Simulation summary

Ti4Si3Ge [Fmmm] (-1.2% uniaxial strain along [001]) was studied in LAK, where its electronic density of states near the Fermi level (within about 0.2 eV) equals 0.535 states/eV per atom.
In experiments on CuBr (F-43m), the volume is 23.09 Å³/atom (diffraction). γ-copper monobromide was studied in LDA, where its average volume per atom equals 20.8 Å3/atom.
Within GGA-PBEsol, Al<sub>3</sub>As<sub>2</sub>Sb [P3m1, No. 156] (-4.5% biaxial strain in the (11-20) plane, other dimensions held) (remark: doubtful: the gap is so narrow that the bands may be crossed or inverted) is found to have a calculated energy gap of 0.13 eV.
Within r²SCAN, W3VGeSi7 [Cm] is found to have an electronic density of states near the Fermi level (within about 0.4 eV) of 0.237 states/eV per atom.